r2SCAN+SOC gives MgY<sub>2</sub>Rh<sub>2</sub> (Immm) (under 1.5 GPa) a cell volume per atom of 21 Å3/atom. r2SCAN gives Zn<sub>6</sub>S<sub>5</sub>Se (C222) a softest optical mode frequency at q = 0 (negative if unstable) of 79.61 1/cm, a directionally averaged lattice thermal conductivity κ<sub>L</sub> at 300 K of 21.80 W/mK and a directionally averaged lattice thermal conductivity at 300 K without isotope scattering of 23.20 W/mK. MACE-MPA-0 (machine-learned potential) gives HfPdIn (P6<sub>3</sub>/mmc) an elastic stiffness coefficient c<sub>44</sub> of 38.21 GPa, a VRH Poisson's ratio of 0.342, a polycrystalline P-wave velocity of 4.063 km s⁻¹, a transverse sound velocity v<sub>t</sub> of the polycrystalline aggregate of 1.992 km s⁻¹ and a θ<sub>D</sub> from the mean sound velocity of 249.4 K. LDA predicts that Co<sub>3</sub>PtNi<sub>2</sub> (P3m1) has a density of states N(E) averaged over approximately E<sub>F</sub> ± 0.2 eV of 1.137 states/eV per atom, a spin polarisation near the Fermi level of -69.61 % and a maximum atom-resolved spin moment of 1.760 Bohr magnetons. PET-OMat-S (machine-learned potential) predicts that Cu<sub>2</sub>ZnSnS<sub>2</sub>Te<sub>2</sub> (Fmm2) has a softest optical mode frequency at q = 0 (negative if unstable) of 55.29 1/cm. r2SCAN gives BaSnF6 (Fm-3m) (+0.8% biaxial strain in the (001) plane) an E<sub>strained</sub> − E<sub>unstrained</sub> of 1.089 meV/atom and a ⟨σ<sub>∥</sub>⟩ (tension positive) of 0.891 GPa. r2SCAN gives Zn<sub>3</sub>MoN<sub>4</sub> (Pmn2<sub>1</sub>) ((001) biaxial strain, ε<sub>∥</sub> = -3%, ε<sub>⊥</sub> = 0) an ε(0) of 13. MACE-MPA-0 (machine-learned potential) predicts that SnSi<sub>2</sub>O<sub>6</sub> (C2) has a cell volume per atom of 15 Å3/atom. PBEsol gives ordered Cd<sub>0.25</sub>Zn<sub>0.75</sub>S<sub>0.5</sub>Te<sub>0.5</sub> (R3m) a formation enthalpy of -0.5 eV atom⁻¹. PET-MAD-S 1.6 (machine-learned potential) predicts that MoPt2-type VPt<sub>2</sub> has a softest optical mode frequency at q = 0 (negative if unstable) of 98.41 1/cm. SCAN+rVV10 predicts that NiSn (Pmmn) has a density of states N(E) averaged over approximately E<sub>F</sub> ± 0.2 eV of 0.371 states/eV per atom and an average v<sub>F</sub> of 5.843 10⁵ m/s. PBEsol predicts that In<sub>2</sub>Ga<sub>3</sub>P<sub>2</sub>Bi<sub>3</sub> (R3m) has a theoretical bandgap energy of 0.0 eV. HSE06 predicts that inverse Heusler Fe<sub>2</sub>CoSi (remark: doubtful: the run may have ended in a false, metastable or unconverged electronic or spin state) has a softest optical mode frequency at q = 0 (negative if unstable) of -374.3 1/cm. HSE06 gives GaB<sub>3</sub>As<sub>3</sub>Sb (P3m1) a theoretical bandgap energy of 0.6 eV. GLLB-SC predicts that zinc-blende CdSe (F-43m) (biaxially strained by +1% in the (110) plane) has a theoretical bandgap energy of 1.3 eV. When unstrained CdSe (sphalerite, F-43m) is measured, the band gap is 1.7 eV (300 K, direct). r2SCAN gives CaIrO3-type MgGeO<sub>3</sub> (biaxially strained by +1% in the (100) plane) (remark: without LO-TO splitting) a top zone-centre optical mode of 729 1/cm. Measurements on unstrained MgGeO3 (R-3) find a highest zone-centre phonon of 719 cm⁻¹ (powder, 293 K, Raman spectroscopy).